First-principles data

trigonal AuSnSb (space group P3m1, no. 156), at p = 3 GPa by MS-PBEl → D(E) averaged from about 0.2 eV below to about 0.2 eV above E_F 0.405 states/eV per atom, average v_F 11.89 10⁵ m/s
ZrSHBr (space group Cm) by HSE06+D3 → calculated band-gap energy 2.89 eV
tetragonal TiSiO₄ (titanium orthosilicate) (space group I4₁/a, no. 88) by HSE06 → calculated E_g (direct) 4.220 eV
tetragonal Co₂AuCu (space group P4/mmm, no. 123) by r²SCAN-L → net spin moment 0.89 μB/atom
orthorhombic PbGe₃Si (space group Imm2, no. 44) by PBEsol → D(E) averaged from about 0.2 eV below to about 0.2 eV above E_F 0.112 states/eV per atom
orthorhombic Pb₃GeO (space group Imma, no. 74) by HSE06 → lowest Γ-point phonon frequency excluding acoustic modes (imaginary reported as negative) -151.8 cm^-1
tetragonal LuMgNO (space group P4/mmm, no. 123), under biaxial strain of +3% in the (110) plane, other dimensions fixed by PBEsol (remark: without LO-TO splitting) → top zone-centre optical mode 467 cm^-1
monoclinic Y₆P₃TeSe₂ (space group C2/m, no. 12), same cell size and shape as Sc₆P₃TeSe₂ by r²SCAN → average distance from each atom to its closest neighbor 2.668 angstrom, mean distance d_avg of the 6 nearest atoms from the Y site 2.736 angstrom
Pt3TeS2Se3 (space group Cm) by HSE06+D3(BJ) → mean atomic volume 19.1 Å^3/atom
4H-elemental silver by PBEsol → mean atomic volume 16.7 Å^3/atom [lab value: volume 18.04 Å³/atom (diffraction)]
monoclinic Cu₂ZnGeS₃Te (space group Cm, no. 8) by HSE06 → calculated band-gap energy 1.22 eV
orthorhombic InGaPSb (space group Pmm2, no. 25), -1.5% [100] uniaxial strain by CHGNet 0.3.0 (machine-learned potential) (remark: doubtful: it relaxed to a cell whose proportions differ from the given one's by over 8%) → mean atomic volume 27.2 Å^3/atom
YCsO2 (space group P63/mmc) by r²SCAN → enthalpy of formation -2.68 eV/atom
thortveitite (scandium disilicate) by G0W0+BSE → binding energy of the first direct exciton 1.167 eV, lowest bright exciton energy 6.681 eV, refractive index n at 589 nm with electron-hole interaction 1.844 [lab value: refractive index 1.793 (thortveitite, single crystal, at 589 nm, middle principal value)]
tetragonal BaIr₂BP (space group I4mm, no. 107) by HSE06 → D(E) averaged from about 0.2 eV below to about 0.2 eV above E_F 0.200 states/eV per atom
tetragonal ordered Ga₀.₂Al₀.₈P (space group I4̄, no. 82), -1.6% (001) biaxial strain by GFN1-xTB (tight binding) → E(ε) − E(0) 3.731 meV atom⁻¹, mean in-plane stress σ_∥ (positive = tensile) -1.767 GPa
monoclinic YWN₃ (space group Pm, no. 6), under biaxial strain of +2.4% in the (001) plane, other dimensions fixed by r²SCAN → E(ε) − E(0) 14.99 meV atom⁻¹, mean in-plane stress σ_∥ (positive = tensile) 6.456 GPa
rhombohedral Cu₂SnCl₆ (space group R3̄, no. 148) by r²SCAN+D3(BJ) → enthalpy of formation -0.93 eV/atom
monoclinic Ti₄NbWAl₆ (space group C2/m, no. 12) by PET-OMat-S (machine-learned potential) (remark: without LO-TO splitting) → top zone-centre optical mode 329 cm^-1
tetragonal Ca₃MgRh₄N₄ (space group I4̄2m, no. 121) by r²SCAN → enthalpy of formation -0.60 eV/atom
tetragonal Hf₂Si₂TeSe (space group P4mm, no. 99) by r²SCAN → lowest Γ-point phonon frequency excluding acoustic modes (imaginary reported as negative) 70.56 cm^-1
rhombohedral Sb₃Se₂ (space group R3̄m, no. 166), -3.6% (0001) biaxial strain by r²SCAN → mean atomic volume 27.9 Å^3/atom
MnGe (space group P6/mmm) by HISS → net spin moment 1.99 μB/atom [lab value: MnGe (B20, P213): saturation moment per atom 0.95 μB (in a saturating field, 5 K, approximate; field-induced technical saturation above about 13 T, helimagnet, magnetization curves)]
tetragonal Cu₂AlBS₄ (space group I4̄, no. 82), +1.6% (001) biaxial strain by HISS (remark: without LO-TO splitting) → top zone-centre optical mode 659 cm^-1
monoclinic GaScIn₂N₄ (space group Cm, no. 8) by r²SCAN → low-frequency dielectric constant 58.8
rhombohedral Rb₃ScBr₆ (space group R3̄, no. 148) by PBEsol → modulus of rigidity (Hill average) 3.84 GPa, isotropic Young's modulus in the Voigt–Reuss–Hill (VRH) scheme 10.46 GPa, C11 23.51 GPa, C12 12.77 GPa, C13 7.98 GPa
monoclinic Ac₂Lu₂Te₅S (space group Cm, no. 8) by r²SCAN+D3(BJ)-ATM → reciprocal of the direction-averaged inverse hole effective mass 0.414 m_e, mixing energy relative to AcLuS₃ and AcLuTe₃ in the Cmcm structure 52.61 meV atom⁻¹
orthorhombic NbRh₂ (space group Cmcm, no. 63) by r²SCAN+rVV10 → enthalpy of formation -0.45 eV/atom
orthorhombic RbInSe (space group Cmcm, no. 63), -1% [010] uniaxial strain by r²SCAN → lattice parameter a 4.119 angstrom, unit cell dimension b 18.18 angstrom, c-axis length 5.388 angstrom, mass density 4.598 g/cm3, average distance from each atom to its closest neighbor 2.998 angstrom, shortest Rb nearest-neighbour distance 3.472 angstrom
monoclinic wolframite-type copper(II) tungstate, +3% (010) biaxial strain by HSE06 (remark: not the ground state; doubtful: two programs disagree under PBEsol) → unit cell dimension b 5.383 angstrom, c-axis length 5.239 angstrom, mass density 7.563 g/cm3, average distance from each atom to its closest neighbor 1.859 angstrom, shortest W nearest-neighbour distance 1.764 angstrom, longest W–X distance (X = first-shell neighbor) 2.121 angstrom [lab value: unstrained CuWO4 (P-1): density 7.5 g/cm³ (298 K)]
TiSiC2 (space group R3m) by LDA → enthalpy of formation -0.08 eV/atom
orthorhombic Mg₂CdZnS₄ (space group Amm2, no. 38) by PBEsol (remark: without LO-TO splitting) → top zone-centre optical mode 358 cm^-1